DFT results

* SrAlGaPo4 (I222, orthorhombic): LAK (remark: doubtful: it includes the strain energy of another functional's geometry) E_form -0.6 eV per atom
* Ru3CdSiGe (I4/mmm, tetragonal): PET-OMat-S (machine-learned potential) G_VRH 70.77 GPa, aggregate Young's modulus Y (VRH) 187.4 GPa, elastic stiffness coefficient c11 285.4 GPa, elastic stiffness coefficient c12 161.7 GPa, elastic stiffness coefficient c13 100.6 GPa, elastic stiffness coefficient c33 302.1 GPa
* Mg3ZnHg2O6 (magnesium zinc mercury oxide) (Pm, monoclinic): r²SCAN+D3(BJ)-ATM (remark: doubtful) hole effective mass (harmonic mean over directions) 1.979 m₀
* BaZrSi2O7 (C2), on the lattice of SrZrSi2O7: r2SCAN (remark: without LO-TO splitting) highest phonon wavenumber at q = 0 (without LO–TO splitting) 1015 1/cm
* Zr-Ag-Al compound Zr2AgAl (P4/mmm, tetragonal): r2SCAN ρλ perpendicular to the c-axis 8.732 10⁻¹⁶ Ω m², product of resistivity and electron mean free path along the c direction 23.14 10⁻¹⁶ Ω m²
* BaAs2P (C2/m, monoclinic): PBEsol E_form -0.6 eV per atom
* La-Pd-Cu compound La2PdCu (Fm-3m, cubic): MACE-MPA-0 (machine-learned potential) bulk modulus B0 54 GPa
* Mo-Rh-Ni compound Mo2RhNi (I4/mmm, tetragonal): PBEsol (remark: without LO-TO splitting) highest phonon wavenumber at q = 0 (without LO–TO splitting) 229 1/cm
* RbScIn2Cl6 (rubidium scandium indium chloride) (R3, rhombohedral): SevenNet-l3i5 (machine-learned potential) (remark: without LO-TO splitting) highest phonon wavenumber at q = 0 (without LO–TO splitting) 256 1/cm
* Zn2STe (P-4m2, tetragonal), -1.6% uniaxial strain along [001]: PBEsol on HSE06 bands with spin–orbit coupling electron mobility averaged over all directions at room temperature 493.3 cm²/Vs, electron mobility along the stress direction at room temperature 536.6 cm²/Vs, electron mobility μe at room temperature averaged over directions normal to the stress axis 471.6 cm²/Vs, orientation-averaged mobility of holes at room temperature 152.8 cm²/Vs, hole mobility along the stress direction at room temperature 89.20 cm²/Vs, average hole mobility perpendicular to the stress at room temperature 184.6 cm²/Vs
* antifluorite Li2O, +4.5% uniaxial strain along [111]: HSE06@PBE calculated electronic band gap 6.6 eV; vs expt.: unstrained Li2O (Fm-3m): optical gap 6.6 eV (optical absorption)
* cinnabar (HgS) (P3221), +0.75% shear strain between [0001] and [1-100]: SevenNet-l3i5+D3(BJ) (machine-learned potential) (remark: without LO-TO splitting) highest phonon wavenumber at q = 0 (without LO–TO splitting) 326 1/cm; vs expt.: unstrained HgS (cinnabar, P3121): highest zone-centre phonon 347.6 cm⁻¹ (powder, Raman spectroscopy)
* Ca3S2BrCl (Cm): LDA calculated electronic band gap 2.9 eV
* Re5Ga (Cmmm), +3% biaxial strain in the (100) plane: PBEsol (remark: without LO-TO splitting) highest phonon wavenumber at q = 0 (without LO–TO splitting) 198 1/cm
* Hf-Ti-Ag compound HfTiAg (P4/nmm, tetragonal): PBEsol near-Fermi-level density of states (DOS, window half-width ≈ 0.2 eV) 0.690 states/eV per atom
* La4Te3SeS3 (C2, monoclinic): PBEsol (remark: doubtful) hole effective mass (harmonic mean over directions) 1.121 m₀